iridium(III) sulfide (Ir₂S₃) in Pbcn, #60
functional: r²SCAN
magnetic moment per atom: 0.00 Bohr magnetons per atom

La₃BiO₇ in Cmcm, #63
functional: r²SCAN
ρ: 7.09 g/cm³
E_coh: 6.01 eV atom⁻¹

Mn₃FeAs₄ in P3̄m1, #164, double counting: fixed, bands: r2scan, kelvin: 600, wavelength: 5000
functional: r2SCAN+DMFT at 600 K with no U on the anions and a fixed double counting
paramagnetic gap from the DMFT optics calculation: 0.0 eV
reflectance at a wavelength of 5000 nm from dynamical mean-field theory: 82 %
α_DMFT(λ = 5000 nm): 24.7 per μm
∫σ_DMFT(ω)dω/∫σ_band(ω)dω for ħω below 0.5 eV: 71 %
share of incident solar energy absorbed by a flat surface in DMFT: 43 %
light transmittance τv (metal film, thickness 10 nm, DMFT): 23 %

In3AlP4 in P-43m
functional: B3LYP
calculated min. direct gap: 1.98 eV
calculated electronic band gap Eg with SOC included: 1.94 eV
ρ: 4.09 g/cm³
energy relative to the most stable decomposition products: 15 meV per atom
experiment: In3AlP4 (alloy, P63mc): band gap = 2.05 eV (nanostructure, 300 K, cathodoluminescence)

VCrAlB₂ in Cmcm, #63
functional: r²SCAN
K0: 193 GPa

PtSe₄ in P2₁/c, #14
functional: r2SCAN+rVV10
ΔEf: -0.20 eV atom⁻¹

ordered CdAs₀.₅P₀.₅ in P2₁/c, #14
functional: HSEsol
atomic volume: 21.9 A^3/atom

NiAlGe in F4̄3m, #216
functional: r²SCAN
K0: 137 GPa

ordered Na₂PdTe₀.₂₅S₁.₇₅ in Cm, #8
functional: r2SCAN with spin-orbit coupling
conduction-band-edge spin splitting calculated with r²SCAN: 2 meV
valley splitting at the valence band maximum (r2SCAN): 0.000 meV

Pb₃Bi₂Te₆ in C2/m, #12
functional: r2SCAN+rVV10
ρ: 7.71 g/cm³
energy relative to the most stable decomposition products: 43 meV per atom
E_coh: 3.02 eV atom⁻¹

Ca₆Ti₃Ta₅N₁₄ in P3̄m1, #164
functional: r²SCAN
atomic volume: 11.6 A^3/atom

boron oxide (B₂O₃) in Pbca, #61, temperature: 300, bands: hse06, carriers: electrons, doping: 19
functional: AMSET (r2SCAN's bands fitted to HSE06's, with spin-orbit coupling)
AMSET-predicted Seebeck coefficient α at 300 K for 10¹⁹ cm⁻³ electron doping: -282 uV/K
maximum n-type power factor at 300 K (AMSET): 8.8 μW/(cm K²)
AMSET-calculated best-axis power factor (PF) at 300 K, maximized over electron concentration: 11.5 μW/(cm K²)
n-type power factor anisotropy at 300 K (AMSET, best-axis peak over worst-axis value at the same doping): 2.0
peak dimensionless figure of merit for electron carriers at 300 K with an assumed phonon thermal conductivity κph: 0.22

Sc₃₁N₃₂ in Pm3̄m, #221
functional: r²SCAN
ρ: 4.21 g/cm³
energy relative to the most stable decomposition products: 89 meV per atom
E_coh: 6.47 eV atom⁻¹
electronic DOS g(EF): 0.11 per eV per atom

mercury(II) cyanamide (HgCN₂) in P2₁/c, #14
functional: r2SCAN+D4
ΔEf: 0.42 eV atom⁻¹
experiment: HgCN2 (phase not stated): formation enthalpy = 276 kJ/mol, or 0.715 eV/atom (298 K)

Ca₃La₃In₂ in R3̄m, #166, (011̄5) surface plane
functional: r²SCAN
specific surface energy: 0.75 J/m2

Sr₃La₄O₉ in Cc, #9
functional: HSE06
magnetic moment per atom: 0.00 Bohr magnetons per atom

PbBi6O12 in P-1
functional: HSE06
calculated VBM–CBM gap: 1.86 eV

Sc₂TaMnC₄ in P6₃/mmc, #194
functional: r²SCAN
magnetic moment per atom: 0.00 Bohr magnetons per atom

Sc₄Ga₄Ti₇GeNb₄Sb₄O₄₈ in Cm, #8
functional: r²SCAN
calculated VBM–CBM gap: 2.32 eV

NiPt₃O₆ in Pbam, #55
functional: r2SCAN+U
magnetic moment per atom: 0.00 Bohr magnetons per atom

K₈TaMo₇O₂₄ in P4/mmm, #123
functional: r²SCAN
ρ: 5.31 g/cm³
energy relative to the most stable decomposition products: 4 meV per atom
E_coh: 5.37 eV atom⁻¹
electronic DOS g(EF): 0.18 per eV per atom

Al₃Te₅ in Pmma, #51
functional: r²SCAN
magnetic moment per atom: 0.00 Bohr magnetons per atom

wurtzite aluminum antimonide, temperature: 900, bands: hse06, carriers: electrons, doping: 19
functional: strained cells' levels (r2SCAN, without spin-orbit coupling)
CBM deformation potential E_def: 4.7 eV

nickel perchlorate (Ni(ClO₄)₂) in Pa3̄, #205
functional: r2SCAN+U
ρ: 3.39 g/cm³
energy relative to the most stable decomposition products: 50 meV per atom